[optPBE-vdW] AuSrSi [P6̄m2, hexagonal]: E_f = -0.66 eV/atom
[r²SCAN+SOC] AlIrMo₆ [Pm3̄, cubic]: cell volume per atom = 15.3 Å3/atom
[HSE06+BSE] ordered Cs₀.₅Na₀.₅C [Pmmn, orthorhombic]: electron–hole binding energy of the lowest direct excitonic state = 1.333 eV, E_X (lowest bright state) = 4.201 eV, real part of the complex refractive index at 589 nm with excitonic effects = 1.898
[DFT-PBEsol] Ga2Sb2TeS3Se2 [P1]: cell volume per atom = 27.7 Å3/atom
[SevenNet-l3i5 (machine-learned potential)] PbSnZn₂Mg₂O₈ [C2/m, monoclinic]: B_0 = 125 GPa
[hybrid DFT (HSE06)] AlWN₂ [P3m1, trigonal]: DOS within ~0.2 eV of E_F = 0.555 states/eV per atom, average v_F = 2.795 10⁵ m/s, isotropic shear modulus μ (Hill approximation) = 112.8 GPa, Young's modulus E in the Hill approximation = 296.8 GPa, C11 = 410.2 GPa, C12 = 175.0 GPa
[DFT-PBEsol] Ru₂LaSiAs [I4mm, tetragonal]: resistivity ρ at 300 K = 21.3 μΩ-cm
[DFT (r2SCAN)] AgNaF₂ [P2₁/m, monoclinic], +2% [100] uniaxial strain: cell volume per atom = 13.4 Å3/atom
[PBEsol+DMFT] WVSe₃Te [P3m1, trigonal], lattice parameters set to TaWSe₃Te values: maximum dynamically screened moment of a d shell in the paramagnetic state = 0.701 μB, largest instantaneous d-electron local moment = 1.951 μB, ratio of the quasiparticle effective mass to the band mass = 1.674
[DFT-PBEsol] ReB2-type RuB₂, +2% [0001] uniaxial strain: cell volume per atom = 8.8 Å3/atom [measured: unstrained RuB2 (Pmmn): volume 8.97 Å³/atom (diffraction)]
[DFT (r2SCAN)] Li₃N [Pm3̄m, cubic], -2% [001] uniaxial strain: calculated density = 1.018 g/cm³, mean nearest-neighbor separation = 1.915 Å, shortest N–neighbor distance in the first coordination shell = 1.894 Å, d_max from N to its first coordination shell = 1.936 Å, mean ε_trans = 0.176 % [measured: unstrained Li3N (P6/mmm): density 1.27 g/cm³]
[DFT-PBEsol] Zr₅SiN₈ [R3̄m, rhombohedral]: cell volume per atom = 12.5 Å3/atom